Calculated properties

Crystal  Symmetry  Case  Theory  Remark  Result  measured
orthorhombic FeCoMnNi  Pmmm  -  MEAM (force field)  -  mean atomic volume 12 A^3/atom  -
FePt9  P-6m2  -  EAM (force field)  -  second-order elastic constant C44 45.67 GPa  -
6H-carborundum  -  biaxial ε_∥ = -0.8%, (0001) plane  PBEsol  -  hole conductivity effective mass (directional harmonic mean) 0.723 m₀  unstrained SiC (6H, P63mc): hole mass = 1 m_e (single overall value)
rhombohedral Hf6TaC7  R-3m  -  SevenNet-0 (machine-learned potential)  -  mean atomic volume 12 A^3/atom  -
tetragonal Sr2HfMnO6  P4/mmm  -  PBE  not the ground state  largest local magnetic moment (spin contribution) 2.736 μB  -
InGa2P3  R3  at 3 GPa  HSE06@PBE  -  calculated energy gap 1.7 eV  -
ZrI4  P-43m  -1% biaxial strain in the (001) plane  PBE0@PBE  -  calculated minimum direct band gap 4.625 eV  -
tetragonal cesium lead tribromide  I4/mcm  -  PBE+D3  -  calculated energy gap 1.9 eV  -
HfO2  P42/nmc  -  r2SCAN  -  mean atomic volume 11 A^3/atom  HfO2 (P21/c): volume = 11.53 Å³/atom (diffraction)
orthorhombic MnPtNi2  Cmmm  -  MACE-MPA-0 (machine-learned potential)  not the ground state; without LO-TO splitting  highest Γ-point phonon frequency 265 cm⁻¹  -
rhombohedral AlGaO3  R3c  biaxial ε_∥ = +2.4%, (0001) plane  PBE  -  mean atomic volume 10 A^3/atom  -
rutile germanium oxide  P4_2/mnm  -  PET-OMat-S (machine-learned potential)  -  bulk modulus 198 GPa  bulk modulus = 247 GPa (powder, diamond-anvil X-ray diffraction)
rhombohedral thallium bismuth disulfide  R-3m  -  PBEsol  -  a 4.084 angstrom; c 21.71 angstrom; density ρ 7.584 g/cc; nearest-neighbor distance averaged over all atoms 2.904 angstrom; minimum first-shell coordination distance d_min of Bi 2.830 angstrom; maximum first-shell bond length around bismuth 2.830 angstrom  a = 4.15 Å (rhombohedral, hexagonal axes)
TiC3O8  Cmmm  -  MACE-MPA-0 (machine-learned potential)  doubtful: it relaxed to a cell whose proportions differ from the given one's by over 8%  E_form -0.4 eV atom⁻¹  -
monoclinic In2SeS  C2/m  -  r2SCAN+rVV10  -  calculated energy gap 1.0 eV  -
WMo2S6  -  isolated sheet, isotropic in-plane strain of +1.2%  HSE06  -  VBM depth below vacuum 6.2 eV  -